formula, space group, system, functional, remark, result, experiment
trigonal Pb₂CdSe₂Te, No. 164, -, MGGAC, -, computed width of the largest electronic gap close to E_F 1.035 eV; computed energy of the lowest unoccupied state relative to the highest occupied state 1.035 eV, -
B-Ta2O5, C2/c, "neutral O vacancy (site 3 of 3), 28-atom cell", DD-RSH-CAM, -, computed width of the largest electronic gap close to E_F 2.947 eV; computed energy of the lowest unoccupied state relative to the highest occupied state 1.705 eV, undoped Ta2O5 (phase not stated): band gap 3.9 eV
monoclinic SnGe₇Si₄, No. 6, "neutral Si_Ge center (site 1 of 7), simulation box of 24 atoms", r²SCAN-L, -, computed width of the largest electronic gap close to E_F 0.244 eV; computed energy of the lowest unoccupied state relative to the highest occupied state 0.244 eV, -
rhombohedral LiOsF₆, No. 148, -, B1WC, doubtful, computed width of the largest electronic gap close to E_F 2.990 eV, -
rhombohedral SrB₂PbO₆, No. 148, "neutral Vac_Sr center, simulation box of 40 atoms", DD-RSH-CAM, -, computed width of the largest electronic gap close to E_F 3.014 eV; computed energy of the lowest unoccupied state relative to the highest occupied state 0.483 eV; cell spin magnetic moment 2 Bohr magnetons; maximum local spin moment 0.217 Bohr magnetons, -
rhombohedral NaAlPb₂O₆, No. 146, -, HSE06, -, computed width of the largest electronic gap close to E_F 1.726 eV; computed energy of the lowest unoccupied state relative to the highest occupied state 1.726 eV, -
trigonal CaInVF₆, No. 149, "neutral Va_F center, simulation box of 27 atoms", HSE06, doubtful, computed width of the largest electronic gap close to E_F 2.337 eV, -
trigonal Zn₂STe, No. 156, -, r²SCAN, -, computed width of the largest electronic gap close to E_F 0.780 eV; computed energy of the lowest unoccupied state relative to the highest occupied state 0.780 eV, ZnS0.5Te0.5 (alloy): band gap 2.36 eV
tetragonal Ba₂ZrSnO₆, No. 139, -, DD-r²SCANH, -, computed width of the largest electronic gap close to E_F 6.943 eV; computed energy of the lowest unoccupied state relative to the highest occupied state 6.943 eV, "BaZr0.5Sn0.5O3 (alloy, Pm-3m): band gap 4.2 eV (UV-vis diffuse reflectance at room temperature)"
Rb3OI, P63/mmc, "neutral Rb vacancy, 30-atom cell", HSE06, -, computed width of the largest electronic gap close to E_F 1.276 eV; computed energy of the lowest unoccupied state relative to the highest occupied state 0.441 eV; cell spin magnetic moment 1 Bohr magnetons; maximum local spin moment 0.480 Bohr magnetons, -
ilmenite LiNbO₃, -, "vanadium on the Nb site, 1-in-8 replacement", r²SCAN+D3(BJ)-ATM, -, computed width of the largest electronic gap close to E_F 3.499 eV; computed energy of the lowest unoccupied state relative to the highest occupied state 3.499 eV, "undoped LiNbO3 (ferroelectric, R3c): optical gap 3.78 eV (direct, optical absorption)"
rhombohedral RuGaF₆, No. 148, "neutral Cuᵢ center, simulation box of 32 atoms", M06, doubtful, computed width of the largest electronic gap close to E_F 0.776 eV, -
BaPtAs2O8, C2/m, "neutral O vacancy (site 2 of 3), 36-atom cell", DD-RSH-CAM, -, computed width of the largest electronic gap close to E_F 5.004 eV; computed energy of the lowest unoccupied state relative to the highest occupied state 5.004 eV, -
tetragonal GaN, No. 136, "neutral Cuᵢ center, simulation box of 32 atoms", r²SCAN, -, computed width of the largest electronic gap close to E_F 1.706 eV; computed energy of the lowest unoccupied state relative to the highest occupied state 0.000 eV, "undoped GaN (2H, P63mc): band gap 3.44 eV (direct)"
La2Zr2O7, Fd-3m, -, DD-r²SCANH, -, computed width of the largest electronic gap close to E_F 6.424 eV; computed energy of the lowest unoccupied state relative to the highest occupied state 6.424 eV, -
tetragonal YAgTe₂O₈, No. 82, -, HSE06, -, computed width of the largest electronic gap close to E_F 2.346 eV; computed energy of the lowest unoccupied state relative to the highest occupied state 2.346 eV, -
LiNbO3-type LiTaO₃, -, -, r²SCAN+D3(BJ)-ATM, -, computed width of the largest electronic gap close to E_F 4.389 eV; computed energy of the lowest unoccupied state relative to the highest occupied state 4.389 eV, band gap 4.7 eV
rhombohedral Ca₂LuSbO₆, No. 148, "neutral Vac_Ca center, simulation box of 40 atoms", AM05, -, computed width of the largest electronic gap close to E_F 3.622 eV; computed energy of the lowest unoccupied state relative to the highest occupied state 0.000 eV, -
orthorhombic MgZnGa₂Al₂O₈, No. 44, "neutral Hᵢ center, simulation box of 28 atoms", HSE06, -, computed width of the largest electronic gap close to E_F 2.616 eV; computed energy of the lowest unoccupied state relative to the highest occupied state 2.616 eV; cell spin magnetic moment 1 Bohr magnetons; maximum local spin moment 0.340 Bohr magnetons, -
InAs, -, -, mBJ, -, computed width of the largest electronic gap close to E_F 0.568 eV; computed energy of the lowest unoccupied state relative to the highest occupied state 0.568 eV, band gap 0.36 eV (zinc blende)
tetragonal Ba₂OTe, No. 129, "Sb_Te center, 12.5% Sb doping", HSE06, -, computed width of the largest electronic gap close to E_F 1.068 eV; computed energy of the lowest unoccupied state relative to the highest occupied state 0.907 eV; cell spin magnetic moment 1 Bohr magnetons; maximum local spin moment 0.439 Bohr magnetons, "Ba2OTe (P4/nmm): optical gap 2.93 eV (for light polarised perpendicular to c, at an unstated temperature, by optical absorption, on a thin flake of a single crystal)"
tetragonal Cu₂InGaS₄, No. 121, "Pb_Cu center, 1-in-8 replacement", HSE06, -, computed width of the largest electronic gap close to E_F 1.066 eV; computed energy of the lowest unoccupied state relative to the highest occupied state 0.000 eV, -
CdZn3SeTe3, R3m, "Bi substituting for Te (site 3 of 3), 1 in 12", r²SCAN+rVV10, "doubtful: the moment doesn't fit the electron count, so bands are partly filled on this k-mesh", computed width of the largest electronic gap close to E_F 0.733 eV; computed energy of the lowest unoccupied state relative to the highest occupied state 0.000 eV, -
monoclinic Zn₄SSe₃, No. 8, -, HISS, -, computed width of the largest electronic gap close to E_F 2.998 eV; computed energy of the lowest unoccupied state relative to the highest occupied state 2.998 eV, -
InBN2, I-42d, "P substituting for N, 1 in 16", PBEsol, -, computed width of the largest electronic gap close to E_F 1.256 eV; computed energy of the lowest unoccupied state relative to the highest occupied state 1.256 eV, -
tetragonal Ga₅AlP₆, No. 115, -, WC, -, computed width of the largest electronic gap close to E_F 1.438 eV; computed energy of the lowest unoccupied state relative to the highest occupied state 1.438 eV, -
trigonal ZrSnS₂Se₂, No. 164, "Al_Sn center, 1-in-4 replacement", mTASK, -, computed width of the largest electronic gap close to E_F 0.805 eV; computed energy of the lowest unoccupied state relative to the highest occupied state 0.000 eV, -
monoclinic Cd₄SSe₃, No. 6, "neutral Sᵢ center, simulation box of 32 atoms", B3LYP, -, computed width of the largest electronic gap close to E_F 1.406 eV; computed energy of the lowest unoccupied state relative to the highest occupied state 1.406 eV, -
Ga8P3As4Sb, Pm, "neutral Ga vacancy (site 3 of 8), 32-atom cell", TASK, -, computed width of the largest electronic gap close to E_F 0.982 eV; computed energy of the lowest unoccupied state relative to the highest occupied state 0.000 eV, -
monoclinic AgZnGaSe₃, No. 8, "neutral Se_Ag center, simulation box of 36 atoms", HSE06, -, computed width of the largest electronic gap close to E_F 0.459 eV; computed energy of the lowest unoccupied state relative to the highest occupied state 0.000 eV, -
hexagonal Ga₂S₃, -, "Mn_Ga center (site 1 of 2), 1-in-12 replacement", r²SCAN, -, computed width of the largest electronic gap close to E_F 1.763 eV; computed energy of the lowest unoccupied state relative to the highest occupied state 0.157 eV, "undoped Ga2S3 (monoclinic, Cc): band gap 3.05 eV (single crystal, 300 K, thermoreflectance)"
HfTiPt₂Se₈, -, 2D sheet, HISS, -, computed width of the largest electronic gap close to E_F 1.620 eV; computed energy of the lowest unoccupied state relative to the highest occupied state 1.620 eV, -